When MnAu4 (I4/m) is measured, the ordered moment is 4.15 μB (for Mn, ordered alloy). MnAu4 [I4/m] was studied in DFT-PBEsol, where its density of electronic states g(E) within roughly 0.2 eV on either side of the Fermi level equals 0.305 states/eV per atom, its near-E_F spin polarization equals -4.97 % and its largest single-site spin moment (m_max) equals 3.931 μ_B.
Within DFT-PBEsol, GaPtLi2 [F-43m] is found to have an E_form of -0.63 eV/atom.
Within DFT-r2SCAN, Cr at the Co position (Cr_Co) in SnCoCu2S4 [I-42m] (sublattice concentration 1/4) (remark: doubtful) is found to have a largest single-site spin moment (m_max) of 3.289 μ_B.
Pb2SeS [P4/mmm] was studied in DFT-PBEsol, where its cell volume per atom equals 27.0 Å³ per atom.
A neutral In vacancy (site 1 of 2) in In2GaSb3 [P3m1] (24-atom cell, from the pure elements) was studied in RPBE (remark: doubtful: it includes the strain energy of another functional's geometry), where its defect formation enthalpy ΔH_f equals 1.24 eV.
GeC2Si7 [Cm] was studied in DFT-PBE, where its density of electronic states g(E) within roughly 0.4 eV on either side of the Fermi level equals 0.090 states/eV per atom, its max. Γ phonon freq. (computed cell) equals 745.7 1/cm and its alloy formation enthalpy from the Imm2 parent compounds Ge3Si7 and C3Si7 equals 104.7 meV/atom.
Within RPBE, Ni substituting for Ga (site 3 of 3) in InGa5N6 [R3] (1 in 10) (remark: doubtful: it includes the strain energy of another functional's geometry) is found to have an energy of substitution of 2.86 eV.
SnReS4 [P-6m2] was studied in DFT-PBE, where its density of electronic states g(E) within roughly 0.4 eV on either side of the Fermi level equals 0.344 states/eV per atom.
GaAlIn2O6 [R3] was studied in DFT-PBE, where its mass per unit volume equals 6.227 g/cm3, its mean nearest-neighbour distance equals 1.996 angstrom, its avg. distance from Al to its 6 NNs equals 1.966 angstrom and its avg. distance from Ga to its 6 NNs equals 2.062 angstrom.
When SnO (P4/nmm) is measured, the ionisation energy is 4.65 eV (film, p-type, measured in air, photoelectron spectroscopy in air). A sheet of SnO [Pmn21] (1 layer) was studied in DFT-HSE06, where its ionization potential (IP) equals 5.95 eV.
Within DFT-PBEsol, IrRu3 (100) [Imm2] (5.4 Å slab) is found to have a work function of 4.70 eV.
Pt4S2Se3Te3 [P3m1] was studied in r2SCAN+rVV10 (remark: doubtful: it relaxed to a cell whose proportions differ from the given one's by over 8%), where its density of electronic states g(E) within roughly 0.4 eV on either side of the Fermi level equals 0.273 states/eV per atom.
A sheet of AlGaCl6 [C2] (1 layer) was studied in DFT-r2SCAN, where its ionization potential (IP) equals 8.31 eV.
Within GLLB-SC, a freestanding sheet of PtSnS4 [P2/m] (2-layer stack) is found to have a calculated min. direct gap of 2.157 eV.
As measured, AlGa2N3 (alloy, P63mc) has a band gap of 4.09 eV (film, photoluminescence peak). Within HSE06@PBE, AlGa2N3 (11-20) [P3m1] (9.5 Å slab) is found to have a calculated min. direct gap of 3.232 eV.
Sr substituting for K in K2Na3Br5 [I4/mmm] (1 in 10) was studied in DFT-PBEsol, where its energy of substitution equals 0.55 eV.